DFT results

DFT-r2SCAN gives a neutral Al monovacancy (next to 10 Al and 2 Ti) in TiAl3 in Cmmm (36-atom cell) a mean outward shift of the defect site's first shell of neighbours of -0.031 Å and a largest shift of a host atom of 0.149 Å. DFT-PBEsol gives a neutral Si-on-Ge antisite defect (site 5 of 7) in Ge7Si in P3m1 (32-atom cell) a mean outward shift of the defect site's first shell of neighbours of -0.036 Å and a largest shift of a host atom of 0.046 Å. GLLB-SC gives CdSiCl6 in R3 a calculated smallest direct gap of 6.334 eV. DFT-PBEsol gives the (110) facet of Hf5C2N3 in I4/mmm (4.5 Å film) a work function of 2.84 eV. HSE06@PBE gives a two-dimensional crystal of 2H-CdI2 (1 layer) a calculated band gap of 3.30 eV. When CdI2 (P-3m1) is measured, the band gap is 3.48 eV (an indirect gap, at 77 K, by optical absorption, on a single crystal). DFT-PBE gives the (010) facet of Ti2PtNiSi2 in Pmc2_1 (7.2 Å film) a mean distance to the nearest neighbour of 2.435 Å, a distance between the film's outermost nuclei of 5.730 Å and a shortest distance between two atoms of 2.300 Å. DFT-r2SCAN predicts that the (11-20) surface of TiAl4 in R-3m (4.4 Å film) has a work function of 4.00 eV. DFT-PBEsol predicts that In3GaAs2Sb2 in Cm has a bulk modulus of 52 GPa.